DFT results

Within PBE+D2, zinc-blende ZnS [F-43m] is found to have a calculated min. direct gap of 2.224 eV. When ZnS (F-43m) is measured, the band gap is 3.68 eV (zinc blende, direct, bulk).
Within DFT-PBE, rutile GeO₂ [P4₂/mnm] (at p = 6 GPa) is found to have a calculated min. direct gap of 1.431 eV. In experiments on GeO2 (rutile, P42/mnm) at ambient pressure, the band gap is 4.68 eV (10 K, optical absorption).
Be1 H2 [P3₁21] was studied in DFT (LDA), where its calculated min. direct gap equals 6.964 eV.
wurtzite ZnO (at p = 4 GPa) was studied in HSE06@PBE, where its calculated min. direct gap equals 2.647 eV. Experiment gives ZnO (wurtzite, P63mc) at ambient pressure a band gap of 3.2 eV.